First-principles data

At the MACE-MPA-0 (machine-learned potential) level, HfTiS₄ (P4̄m2) shows a formation energy of -1.12 eV/atom.
According to WC, MoGeSi (Fdd2) has a density of states within about 0.2 eV of the Fermi level of 0.284 states/eV per atom.
At the PET-OMat-S+D3(BJ) (machine-learned potential) level, CaCdBr₄ (C2/m) shows a bulk modulus of 17 GPa.
According to DFT (PBE), HfSiC₂ (R3m) has a formation energy of -0.02 eV/atom.
At the HSE06+D3(BJ) level, Cs₄IrPtF₁₂ (P3̄m1) shows a net magnetic moment of 0.06 μB/atom.
At the r2SCAN meta-GGA level, Co (Fm3̄m) shows a volume of 10.8 Å³/atom. When it is measured, the volume is 11.17 Å³/atom (diffraction).
At the DFT (PBE) level, Fe₃Co₂Mn (P4/mmm) shows a volume of 11.5 Å³/atom.
At the RPBE level, CoTa2 (Fm-3m) (on the lattice of CoCu2) shows a density of states within about 0.2 eV of the Fermi level of 1.337 states/eV per atom, a mean Fermi velocity of 3.435 10⁵ m/s, a spin polarisation near the Fermi level of -0.93 % and a largest spin moment on one atom of 0.090 μB.
At the MACE-MPA-0 (machine-learned potential) level, Hf₃NbC₄ (Pm3̄m) shows a lowest optical phonon at the zone centre (negative if imaginary) of 146.2 cm⁻¹.
At the PBE+D3(BJ) level, HfSnS₄ (P3m1) (+2% biaxial strain parallel to (0001)) shows a volume of 22.9 Å³/atom.
According to DFT (PBEsol), SnWO₅ (Pm) (+0.5% biaxial strain parallel to (001)) (remark: doubtful) has a hole mass (harmonic mean over directions) of 2.117 m_e.
According to MACE-MPA-0 (machine-learned potential), Cd₄Hg₂SeTe₅ (P3m1) has a bulk modulus of 35 GPa.